Simulation summary

Within r²SCAN, chalcopyrite BeSiN₂ (10 GPa) is found to have a ΔV/V0 of -3.858 %.
Within PBEsol, monoclinic Ag₂Y₂Ba₂S₂Te₃Se [Cm] is found to have a mean nearest-neighbour (NN) distance of selenium for a coordination number of 3 of 2.800 Å and a mean nearest-neighbour (NN) distance of tellurium for a coordination number of 3 of 2.959 Å.
Within MS-B86bl, LaYPt2 [Amm2] is found to have an average volume per atom of 23.5 Å3/atom.
Within r²SCAN, fcc Pt is found to have an intrinsic resistivity at 300 K of 10.1 uOhm cm. As measured, Pt (Fm-3m) has a resistivity of 9.8 μΩ cm (293 K, conductivity).
Within PBEsol, monoclinic SnCuYSe₂S [Cc] (under biaxial strain of +2.4% in the (100) plane) is found to have an E_strained − E_unstrained of 7.446 meV/atom and an average in-plane stress (tensile positive) of 2.124 GPa.
brownmillerite In₂Ba₂O₅ (under biaxial strain of +2% in the (001) plane) was studied in MACE-MPA-0 (machine-learned potential), where its average volume per atom equals 18.2 Å3/atom. Experiment gives unstrained In2Ba2O5 (Ima2) a volume of 16.97 Å³/atom (diffraction).
tetragonal AlGaHgSe₄ [I-4] was studied in PBEsol, where its static dielectric constant equals 12.3.
rock-salt InN [Fm-3m] was studied in optB88-vdW (remark: without LO-TO splitting), where its top zone-centre optical mode equals 236 1/cm. When InN (F-43m) is measured, the highest zone-centre phonon is 457 cm⁻¹ (film, Raman scattering).
Sr2MnSnO6 [I4/m] (+2.4% biaxial strain in the (001) plane) was studied in r²SCAN, where its magnetization M equals 0.30 Bohr magnetons per atom.
Within PBEsol, orthorhombic Al₂InB₂N₅ [Imm2] (-1.5% axial strain in the [001] direction) (remark: without LO-TO splitting) is found to have a top zone-centre optical mode of 938 1/cm.
cubic TaKO₃ [Pm-3m] (+1% axial strain in the [111] direction) was studied in rev-vdW-DF2, where its calculated smallest direct gap equals 2.879 eV. When unstrained TaKO3 (Pm-3m) is measured, the smallest direct gap is 4.35 eV (single crystal, spectroscopic ellipsometry).
Ag2BiGaTe4 [I-4] was studied in LDA, where its stiffness matrix element C44 equals -6.12 GPa.
Within PBEsol, AgSnF6 [P-1] (-1.5% biaxial strain in the (001) plane) is found to have a lowest zone-center optical phonon frequency (negative if imaginary) of 71.83 1/cm.
RbLiBr2 [Immm] (at 6 GPa) was studied in PBEsol, where its average volume per atom equals 24.6 Å3/atom. Measurements on RbLiBr2 (Cmcm) at ambient pressure find a volume of 31.56 Å³/atom (diffraction).
tetragonal Li₂SrSiTe₄ [I-42m] (under biaxial strain of +2.4% in the (001) plane) was studied in PBEsol+D3(BJ) (remark: without LO-TO splitting), where its top zone-centre optical mode equals 354 1/cm.
tetragonal Si₅C [I-4m2] (10 GPa) was studied in mBEEF, where its average volume per atom equals 15.2 Å3/atom.
rhombohedral ZnCd₂CaTe₄ [R3m] was studied in SG4, where its calculated bandgap energy equals 0.81 eV.
Within vdW-DF2, tetragonal Pt₂ZrMgSr [I-4m2] (remark: without LO-TO splitting) is found to have a top zone-centre optical mode of 266 1/cm.
Within HSEsol, tetragonal AgPt₂Zr [I4/mmm] is found to have a calculated bandgap energy of 0.00 eV.
tetragonal Zn₄MgSTe₄ [I-4] was studied in HISS, where its calculated bandgap energy equals 2.84 eV.
Au4Al3 [Immm] (on the lattice of Pd4Al3) was studied in PBEsol (remark: without LO-TO splitting), where its top zone-centre optical mode equals 372 1/cm.
Within r²SCAN, zinc-blende GaN (under biaxial strain of -1.2% in the (110) plane) (remark: without LO-TO splitting) is found to have a top zone-centre optical mode of 566 1/cm. When unstrained GaN (F-43m) is measured, the highest zone-centre phonon is 552 cm⁻¹.
tetragonal ZnTiZr [I4mm] was studied in PBEsol, where its direction-averaged ρλ equals 9.923 10⁻¹⁶ Ω m², its ab-plane ρ × λ equals 8.882 10⁻¹⁶ Ω m², its ρλ product along [001] equals 12.96 10⁻¹⁶ Ω m², its Poisson's ratio (Hill) equals 0.339, its polycrystalline longitudinal sound velocity equals 5.104 km/s and its transverse sound velocity vt of the polycrystalline aggregate equals 2.519 km/s.
rhombohedral HgCd₃S₂Te₂ [R3m] was studied in PET-OMAD-S (machine-learned potential), where its average volume per atom equals 29.3 Å3/atom.